First-principles data

PBE+D4 predicts that ZnO in P63/mmc has a volume of 14 Å³ per atom. As measured, ZnO (P63mc) has a volume of 11.80 Å³/atom (diffraction).
PBE gives Zr5C2N3 in R-3m (biaxially strained by +2.4% in the (0001) plane, cell otherwise fixed) a density of states within about 0.2 eV of the Fermi level of 0.254 states/eV per atom.
rSCAN gives InGaSbAs in P3m1 a computed band gap of 0.0 eV.
r2SCAN gives Nb2GaLiO6 in Pmm2 (8 GPa) a volume of 11 Å³ per atom.
PBE gives TiGeSi in Fdd2 (-0.8% equibiaxial strain in (001)) a volume of 15 Å³ per atom.
PBEsol predicts that hexagonal diamond Si (+1% [1-100] uniaxial strain, lateral dimensions fixed) has an energy relative to the unstrained cell of 1.098 meV/atom and a uniaxial stress, positive in tension of 1.824 GPa.
PBEsol predicts that Sn2CuPd in P3m1 has a computed band gap of 0.0 eV.
PET-OMat-S (machine-learned potential) gives wurtzite AlN in P63mc (+2% [0001] uniaxial strain, lateral dimensions fixed) (remark: without LO-TO splitting) a top optical phonon of 686 cm⁻¹. Experiment gives AlN (F-43m) a highest zone-centre phonon of 646 cm⁻¹ (film, infrared spectroscopic ellipsometry).